Computed values

r2SCAN gives L12 ScGa₃ an energy of formation of -0.5 eV per atom.

HSE06 predicts that wurtzite ZnTe (space group P6₃mc) has a theoretical least direct gap of 2.33 eV and a theoretical band gap with spin-orbit coupling of 2.02 eV. When ZnTe (P63mc) is measured, the band gap is 2.3 eV (nanostructure, micro-photoluminescence of single nanowires at room temperature).

r²SCAN+rVV10 predicts that BiZn₂O₂(PO₄) (space group Pnma) has a bulk modulus of 118 GPa.

r2SCAN gives SrSc₂F₈ (space group C2/m) a lattice thermal conductivity along a at 300 K by the Boltzmann equation in r2SCAN of 3.38 W/(m K), a lattice thermal conductivity along b at 300 K by the Boltzmann equation in r2SCAN of 2.69 W/(m K), a lattice thermal conductivity along c at 300 K by the Boltzmann equation in r2SCAN of 3.47 W/(m K), a free path beyond which half of the heat is carried at 300 K by the Boltzmann equation in r2SCAN of 4.3 nm, a mean lattice thermal conductivity with one isotope of each element at 300 K by the Boltzmann equation in r2SCAN of 3.11 W/(m K) and a share of the heat-carrying phonons' scattering that is by four-phonon collisions at 300 K by the Boltzmann equation in r2SCAN of 10.0 %.

r2SCAN predicts that CaBr₄ (space group P1̄) has an electronic permittivity by r2SCAN of 4.35.

r²SCAN+rVV10 predicts that the (0001) Sb₂AsTe surface (space group P3̄m1) has a work function of 4.1 eV.

HSE06 gives ZrTa₂O₇ (space group Pa3̄) a volume of 20 Å³ per atom.

r²SCAN+rVV10 predicts that NaInSn₂ (space group P2₁2₁2₁) has a shear modulus of 21 GPa and a Young's modulus of 52 GPa.